Computed values

r2SCAN meta-GGA gives the CoNi₇Si₈(100) surface [#2] (non-spin-polarized) a work function of 4.69 eV.
r2SCAN meta-GGA predicts that YMnIr [#74] has a magnetic moment of 0.00 μB/atom.
r2SCAN meta-GGA predicts that Os₂TaAl [#225] has a formation energy of -0.65 eV/atom.
r2SCAN meta-GGA predicts that LiInO2 [R-3m] has a density of 5.86 g/cm³, an energy above competing phases of 18 meV/atom and a cohesive energy of 4.35 eV/atom.
r2SCAN+rVV10 predicts that Rh₃Se₈ [#148] has a bulk modulus of 90 GPa.
r2SCAN+rVV10 gives SrS₂ (strontium disulfide) [#140] a hole mass in the heaviest direction of 2.37 mₑ, a holes' distance to the next band at their edge of 1.22 eV, a holes' least distance to the next band, among the states near their edge of 1.11 eV and a distance from the holes' edge to the other spin's of 0.00 eV.
rev-vdW-DF2 predicts that Bi3Se4 [R-3m] has a volume of 29.1 Å³/atom. When it is measured, the volume is 29.67 Å³/atom (diffraction).
r2SCAN+rVV10 gives CoNb₃Se₈ [#10] a barrier to sliding of 2.70 meV/Å² and a barrier to sliding, at the harder gap if there are two of 2.70 meV/Å².